Simulation summary

ordered InGa<sub>0.5</sub>Al<sub>0.5</sub>S<sub>3</sub> in P-6m2, at a pressure of 3 GPa | DFT-PBEsol | cell length a: 3.917 Å | length of lattice vector c: 15.11 Å | theoretical density: 4.291 g/cc | avg. NN distance r<sub>NN</sub>: 2.405 Å | shortest In–neighbor distance in the first coordination shell: 2.624 Å | longest center-to-vertex distance in the In coordination polyhedron: 2.630 Å
Hf<sub>2</sub>N<sub>7</sub>Nb<sub>5</sub> in C2/m | DFT-PBE | cell length a: 10.57 Å | b-axis length: 3.133 Å | length of lattice vector c: 9.463 Å | theoretical density: 9.813 g/cc | avg. NN distance r<sub>NN</sub>: 2.196 Å | cell angle beta (conventional cell): 96.80 deg
AlB<sub>7</sub>N<sub>8</sub> in Imm2, at a pressure of 2 GPa | PBE+D3(BJ) | cell length a: 2.572 Å | b-axis length: 24.73 Å | length of lattice vector c: 4.524 Å | theoretical density: 2.479 g/cc | avg. NN distance r<sub>NN</sub>: 1.474 Å | shortest Al–neighbor distance in the first coordination shell: 1.612 Å
Al<sub>6</sub>CoPt<sub>3</sub> in P3m1, +1.6% (0001) biaxial strain | DFT-PBEsol | cell length a: 4.206 Å | length of lattice vector c: 10.16 Å | theoretical density: 8.601 g/cc | avg. NN distance r<sub>NN</sub>: 2.479 Å | shortest Co–neighbor distance in the first coordination shell: 2.389 Å | longest center-to-vertex distance in the Co coordination polyhedron: 2.869 Å
Bi6TeSe5 in P3m1, -1% biaxial strain in the (0001) plane | PBE+D3(BJ) | cell length a: 4.216 Å | length of lattice vector c: 23.07 Å | theoretical density: 8.310 g/cc | avg. NN distance r<sub>NN</sub>: 2.946 Å | shortest Bi–neighbor distance in the first coordination shell: 2.868 Å | longest center-to-vertex distance in the Bi coordination polyhedron: 3.407 Å
KLaO<sub>6</sub>Zr<sub>2</sub> in Pmm2, at a pressure of 2 GPa | DFT-PBEsol | cell length a: 4.066 Å | b-axis length: 8.256 Å | length of lattice vector c: 4.098 Å | theoretical density: 5.510 g/cc | avg. NN distance r<sub>NN</sub>: 2.170 Å | shortest K–neighbor distance in the first coordination shell: 2.843 Å
NbSSe in P-6m2, P-6m2 chemical order, 30% hetero-pairs | PBE+D3(BJ) | cell length a: 3.360 Å | length of lattice vector c: 12.18 Å | theoretical density: 5.689 g/cc | avg. NN distance r<sub>NN</sub>: 2.528 Å
Mo<sub>4</sub>TaTi in Amm2 | DFT-PBE | cell length a: 4.489 Å | b-axis length: 3.188 Å | length of lattice vector c: 13.55 Å | theoretical density: 10.50 g/cc | avg. NN distance r<sub>NN</sub>: 2.722 Å | shortest Ti–neighbor distance in the first coordination shell: 2.704 Å
Bi<sub>4</sub>GeTe<sub>7</sub> in P-3m1, +1% (0001) biaxial strain | rev-vdW-DF2 | cell length a: 4.432 Å | length of lattice vector c: 23.68 Å | theoretical density: 7.430 g/cc | avg. NN distance r<sub>NN</sub>: 3.091 Å | shortest Ge–neighbor distance in the first coordination shell: 3.035 Å | longest center-to-vertex distance in the Ge coordination polyhedron: 3.035 Å; vs observed: unstrained Bi4GeTe7 (trigonal, P-3m1): a = 4.348 Å, density 7.638 g/cm³ (calculated from X-ray cell)
CdTeMoO$_6$ in P$\bar{4}$2$_1$m, tetragonal, +1.2% biaxial strain parallel to (001) | rev-vdW-DF2 | cell length a: 5.364 Å | length of lattice vector c: 8.983 Å | theoretical density: 5.550 g/cc | avg. NN distance r<sub>NN</sub>: 1.882 Å | shortest Mo–neighbor distance in the first coordination shell: 1.729 Å | longest center-to-vertex distance in the Mo coordination polyhedron: 1.876 Å; vs observed: unstrained CdTeMoO6 (tetragonal, P-421m): density 5.682 g/cm³ (X-ray density from lattice parameters); unstrained CdTeMoO6 (P-421m): a = 5.284, c = 9.059 Å (diffraction)
C<sub>8</sub>NbSi<sub>7</sub> in P3m1, -1.5% (0001) biaxial strain | DFT-PBEsol | cell length a: 3.057 Å | length of lattice vector c: 20.78 Å | theoretical density: 3.808 g/cc | avg. NN distance r<sub>NN</sub>: 1.882 Å | shortest Si–neighbor distance in the first coordination shell: 1.867 Å | longest center-to-vertex distance in the Si coordination polyhedron: 1.905 Å
GeSiTi in F222, -1% (001) biaxial strain | DFT-PBEsol | cell length a: 4.828 Å | b-axis length: 8.279 Å | length of lattice vector c: 8.650 Å | theoretical density: 5.708 g/cc | avg. NN distance r<sub>NN</sub>: 2.568 Å | shortest Si–neighbor distance in the first coordination shell: 2.566 Å
Sc2Ge2Te5 in P-3m1, -1.2% uniaxial strain along [0001] | rev-vdW-DF2 | cell length a: 4.179 Å | length of lattice vector c: 16.86 Å | theoretical density: 5.687 g/cc | avg. NN distance r<sub>NN</sub>: 2.913 Å | shortest Te–neighbor distance in the first coordination shell: 2.842 Å | longest center-to-vertex distance in the Te coordination polyhedron: 3.060 Å
MoRu<sub>6</sub>Ti in P-6m2, -0.8% (11-20) biaxial strain | DFT-PBEsol | cell length a: 5.427 Å | length of lattice vector c: 4.253 Å | theoretical density: 11.39 g/cc | avg. NN distance r<sub>NN</sub>: 2.639 Å | shortest Ti–neighbor distance in the first coordination shell: 2.629 Å | longest center-to-vertex distance in the Ti coordination polyhedron: 2.747 Å
CGeSi<sub>2</sub> in R3m, uniaxially strained by +1.5% along [11-20] | DFT-PBE | cell length a: 3.458 Å | length of lattice vector c: 17.82 Å | theoretical density: 3.771 g/cc | avg. NN distance r<sub>NN</sub>: 2.044 Å | shortest C–neighbor distance in the first coordination shell: 1.914 Å | longest center-to-vertex distance in the C coordination polyhedron: 2.082 Å
BaCaZr2O6 in P4/mmm, started as P4/mmm (form 1) | DFT-PBEsol | cell length a: 5.865 Å | length of lattice vector c: 4.142 Å | theoretical density: 5.311 g/cc | avg. NN distance r<sub>NN</sub>: 2.242 Å | minimum nearest-neighbour distance for Zr: 2.071 Å
LaO<sub>6</sub>Ti<sub>2</sub>Y in P4/mmm | DFT-PBE | cell length a: 3.922 Å | length of lattice vector c: 7.832 Å | theoretical density: 5.783 g/cc | avg. NN distance r<sub>NN</sub>: 2.112 Å
TlVO3 in Pbcm | PBE+U | cell length a: 5.595 Å | b-axis length: 11.11 Å | length of lattice vector c: 5.833 Å; vs observed: a = 5.16, b = 11.22, c = 5.73 Å (X-ray diffraction, on the paper's own axes)
B<sub>2</sub>TaW in R-3m | DFT-PBE | cell length a: 3.199 Å | length of lattice vector c: 15.73 Å | theoretical density: 13.80 g/cc | avg. NN distance r<sub>NN</sub>: 2.253 Å
HfNi<sub>2</sub>Si<sub>2</sub> in I4/mmm, uniaxially strained by +2% along [001] | DFT-PBEsol | cell length a: 3.683 Å | length of lattice vector c: 9.796 Å | theoretical density: 8.800 g/cc | avg. NN distance r<sub>NN</sub>: 2.371 Å | shortest Ni–neighbor distance in the first coordination shell: 2.251 Å | longest center-to-vertex distance in the Ni coordination polyhedron: 2.251 Å
Hf3Zr3O2 in C2, -1% biaxial strain in the (001) plane | DFT-PBEsol | cell length a: 9.508 Å | b-axis length: 5.492 Å | length of lattice vector c: 5.158 Å | theoretical density: 10.37 g/cc | avg. NN distance r<sub>NN</sub>: 2.221 Å | shortest O–neighbor distance in the first coordination shell: 2.207 Å
ordered Ta<sub>0.5</sub>Nb<sub>0.5</sub>WMo in Amm2, uniaxially strained by -1% along [010] | DFT-PBEsol | cell length a: 3.185 Å | b-axis length: 4.474 Å | length of lattice vector c: 13.52 Å | theoretical density: 14.37 g/cc | avg. NN distance r<sub>NN</sub>: 2.718 Å | shortest Ta–neighbor distance in the first coordination shell: 2.746 Å
Ag<sub>2</sub>MgS<sub>4</sub>Sn in I-4 | DFT-PBEsol | cell length a: 5.741 Å | length of lattice vector c: 11.26 Å | theoretical density: 4.358 g/cc | avg. NN distance r<sub>NN</sub>: 2.446 Å
Ga<sub>4</sub>N<sub>3</sub>P in P-43m, at a pressure of 10 GPa | DFT-PBE | cell length a: 4.700 Å | theoretical density: 5.628 g/cc | avg. NN distance r<sub>NN</sub>: 2.013 Å | shortest P–neighbor distance in the first coordination shell: 2.198 Å | longest center-to-vertex distance in the P coordination polyhedron: 2.198 Å | relative change in volume ΔV/V<sub>0</sub>: -6.290 %
V4Mn2Fe3O18 in P-1 | PBE+U | cell length a: 4.862 Å | b-axis length: 7.324 Å | length of lattice vector c: 9.227 Å
ordered Cd<sub>0.5</sub>Zn<sub>0.5</sub>Se<sub>0.75</sub>Te<sub>0.25</sub> in Cm | DFT-r2SCAN | cell length a: 15.63 Å | b-axis length: 4.225 Å | length of lattice vector c: 7.378 Å | theoretical density: 5.512 g/cc | avg. NN distance r<sub>NN</sub>: 2.550 Å | cell angle beta (conventional cell): 117.1 deg
SnSi7C4Ge4 in P3m1, +1.6% biaxial strain in the (0001) plane | DFT-PBEsol | cell length a: 3.586 Å | length of lattice vector c: 23.55 Å | theoretical density: 4.140 g/cc | avg. NN distance r<sub>NN</sub>: 2.075 Å | shortest Ge–neighbor distance in the first coordination shell: 2.289 Å | longest center-to-vertex distance in the Ge coordination polyhedron: 2.387 Å
N<sub>6</sub>Nb<sub>5</sub>Ta in Cm, +1.5% (001) biaxial strain | DFT-PBE | cell length a: 12.47 Å | b-axis length: 3.026 Å | length of lattice vector c: 7.550 Å | theoretical density: 9.230 g/cc | avg. NN distance r<sub>NN</sub>: 2.203 Å | shortest Ta–neighbor distance in the first coordination shell: 2.186 Å
ordered Mg<sub>0.5</sub>Cd<sub>0.25</sub>Zn<sub>0.25</sub>O in P3m1, P3m1 chemical order, 40% hetero-pairs | DFT-PBE | cell length a: 3.362 Å | length of lattice vector c: 10.92 Å | theoretical density: 4.510 g/cc | avg. NN distance r<sub>NN</sub>: 2.013 Å
KCu2NbSe4 in Ama2, at 2 GPa | DFT-PBE | cell length a: 7.572 Å | b-axis length: 18.55 Å | length of lattice vector c: 5.641 Å | theoretical density: 4.820 g/cc | avg. NN distance r<sub>NN</sub>: 2.537 Å | shortest Cu–neighbor distance in the first coordination shell: 2.426 Å; vs observed: KCu2NbSe4 (Ama2): a = 7.645, b = 18.791, c = 5.663 Å (single crystal, 106 K, single-crystal X-ray diffraction, on the paper's own axes)
Al<sub>2</sub>InN<sub>4</sub>Y in P2/m | DFT-PBEsol | cell length a: 5.343 Å | b-axis length: 3.145 Å | length of lattice vector c: 5.443 Å | theoretical density: 6.015 g/cc | avg. NN distance r<sub>NN</sub>: 2.137 Å | cell angle beta (conventional cell): 108.7 deg
hexagonal trirubidium antimonide | DFT-PBEsol | cell length a: 6.288 Å | length of lattice vector c: 11.13 Å | theoretical density: 3.295 g/cc | avg. NN distance r<sub>NN</sub>: 3.663 Å | shortest Rb–neighbor distance in the first coordination shell: 3.630 Å | longest center-to-vertex distance in the Rb coordination polyhedron: 4.084 Å; vs observed: a = 6.28 Å (Na3As type); Rb3Sb (cubic): density 3.64 g/cm³ (X-ray density)